[DFT-r2SCAN] Ca6Si2NH (space group P21/c): volume = 22.1 Å³ per atom
[r2SCAN+rVV10] Sc₃C₂ (space group R-3m): states at the Fermi level = 0.26 per eV per atom
[DFT-r2SCAN] Ta6Nb5Ir (space group Immm): states at Fermi level with spin-orbit coupling = 0.94 per eV per atom, cohesive energy with spin-orbit coupling = 7.12 eV/atom
[DFT-r2SCAN] Ni₅Ir₄ (space group I4/mmm): shear modulus = 134 GPa, Young's modulus = 347 GPa, Poisson ratio = 0.29, density = 15.9 g/cm³, hydrostatic bulk modulus = 274 GPa, universal anisotropy index = 0.42
[r2SCAN+U+rVV10] LiTl₂TiBr₆ (space group C2/m): nearest neighbours (Ti–Br) = 2.57 Å, nearest neighbours (Li–Br) = 2.63 Å, nearest neighbours (Tl–Br) = 3.37 Å
[r2SCAN shifted to the HSE06 gap] SrGa₄S₇ (space group Pmn2₁): refractive index at long wavelengths = 2.27, electronic permittivity = 5.15, refractive index at 589 nm = 2.36, birefringence at long wavelengths = 0.070, birefringence at 589 nm = 0.079, Abbe number = 19
[DFT-r2SCAN] Fe2Pd5Al (space group Pbam): nearest neighbours (Pd–Al) = 2.52 Å, nearest neighbours (Fe–Pd) = 2.62 Å
[DFT-r2SCAN] PrCd2 (space group P6/mmm) (remark: metallic, and in good metals electrons carry most of the heat): bulk over shear modulus = 2.07, longitudinal sound speed = 3.27 km/s, transverse sound speed = 1.77 km/s, mean sound speed = 1.98 km/s, Debye temperature = 198 K, minimum lattice thermal conductivity = 0.43 W/(m K)
[r2SCAN+SOC] C16H16N2O5S (space group P21): valence spin splitting = 0.00 meV, conduction spin splitting = 0.00 meV
[DFT-r2SCAN] BaMoFeP2 (space group I-4m2): mean Bader basin volume (Ba) = 25.6 Å³, mean Bader basin volume (Mo) = 16.0 Å³, mean Bader basin volume (Fe) = 12.6 Å³, mean Bader basin volume (P) = 23.1 Å³
[r2SCAN+rVV10 shifted to the HSE06 gap] CsSb₄O₆I (space group P6/mmm): refractive index at 589 nm (across c) = 2.22, refractive index at 589 nm (along c) = 2.01
[r2SCAN+rVV10] Cs₂HgPdCl₆ (space group I4/mmm): electrons per atom (filled shells, Cl 3p) = 5.6, band centre from the valence band top (filled shells, Cl 3p) = -2.69 eV
[DFT-r2SCAN] Ti₂CuSi₄ (space group Cmcm): shear modulus = 109 GPa, Young's modulus = 260 GPa, Poisson ratio = 0.19, density = 4.65 g/cm³, hydrostatic bulk modulus = 137 GPa, universal anisotropy index = 0.28
[DFT-r2SCAN] CaZn₂F₆ (space group C2/m): bulk modulus = 68 GPa
[r2SCAN+rVV10] Np₂BrCl₈ (space group C2/m): sizes of spin moments (with spin-orbit coupling, Np) = 2.37 μB, net spin moment (with spin-orbit coupling) = 4.76 μB per formula unit
[DFT-r2SCAN] HfVFe (space group Imma): site moments (Hf) = -0.17 μB, site moments (V) = -0.95 μB, site moments (Fe) = 2.06 μB
[DFT-r2SCAN] MgAgIn (space group P-6m2): field gradient Vzz (Mg) = -0.16 ×10²¹ V/m², field gradient's asymmetry (Mg) = 0.00, quadrupole coupling size (Mg) = 0.780 MHz, highest NQR line (Mg) = 0.234 MHz, field gradient Vzz (Ag) = 6.12 ×10²¹ V/m², field gradient's asymmetry (Ag) = 0.00
[r2SCAN shifted to the HSE06 gap] BaTiGe2O7 (space group C2): refractive index at 589 nm (along b) = 1.95, refractive index at 589 nm (at 18° from c) = 1.98, refractive index at 589 nm (at 25° from a) = 2.00
[DFT-r2SCAN] CsUOsO6 (space group Imma): energy above hull = 0.0 meV/atom, cohesive energy = 5.80 eV/atom, density = 7.19 g/cm³, formation energy with spin-orbit coupling = -2.352 eV/atom
[DFT-r2SCAN] Zr₃InN (space group Cmcm): energy of formation = -1.06 eV per atom
[DFT-r2SCAN] YCo₂GeP (space group I4mm): nearest neighbours (Co–P) = 2.21 Å, nearest neighbours (Co–Ge) = 2.33 Å, nearest neighbours (Y–Co) = 3.02 Å
[DFT-r2SCAN] LaRu₂SbN (space group Cmcm): unscreened plasma energy of free electrons = 3.07 eV, least unscreened plasma energy over polarisations = 2.59 eV, lowest plasmon = 8.93 eV, sunlight absorbed by an opaque piece = 49 %, daylight through a 10 nm film = 23 %, width of hyperbolic range = 0.00 eV
[DFT-HSE06] Li₂Cu₃(SeO₃)₂(SeO₄)₂ (space group C2/c): calculated least direct gap = 4.17 eV
[DFT-r2SCAN] Gd₂Zr₂O₇ (space group C2/m): bulk over shear modulus = 4.16, longitudinal sound speed = 5.01 km/s, transverse sound speed = 2.14 km/s, mean sound speed = 2.41 km/s, Debye temperature = 281 K, minimum lattice thermal conductivity = 0.79 W/(m K) [measured: Gd2Zr2O7 (Fd-3m): Debye temperature 513 K; Gd2Zr2O7 (alloy, Fm-3m): longitudinal speed of sound 6.026 km/s (98.25% dense, ultrasonic reflection), transverse speed of sound 3.371 km/s (98.25% dense, ultrasonic reflection), mean speed of sound 3.752 km/s (98.25% dense, ultrasonic reflection)]
[r2SCAN+U] Sr₆MgW₄O₁₈ (space group P1): nearest neighbours (W–O) = 1.78 Å, nearest neighbours (Mg–O) = 1.94 Å, nearest neighbours (Sr–O) = 2.37 Å
[r2SCAN+rVV10 shifted to the HSE06 gap] wurtzite MgTe (space group P6₃mc): refractive index at 589 nm (across c) = 2.40, refractive index at 589 nm (along c) = 2.43
[DFT-r2SCAN] Ti₂CoIr₂AgAl₂ (space group P-4m2): net moment = 0.00 μB per atom
[DFT-r2SCAN] VIr3In2 (space group P4/mmm): net moment = 0.00 μB per atom
[DFT-r2SCAN] Na₃Bi₂PuS₆ (space group C2/m): energy above hull = 0.0 meV/atom, cohesive energy = 3.63 eV/atom, density = 5.34 g/cm³, formation energy with spin-orbit coupling = -1.165 eV/atom
[DFT-r2SCAN] Na₃Ca₂NpS₆ (space group C2/m): mean electron mass = 3.70 electron masses
[DFT-r2SCAN] HfTi₄Zn (space group P4/mmm): volume = 17.6 Å³ per atom
[DFT-r2SCAN] Nb₃Ge (space group P4₂/n): field gradient Vzz (Ge) = 4.66 ×10²¹ V/m², field gradient's asymmetry (Ge) = 0.10, quadrupole coupling size (Ge) = 22.1 MHz, highest NQR line (Ge) = 3.68 MHz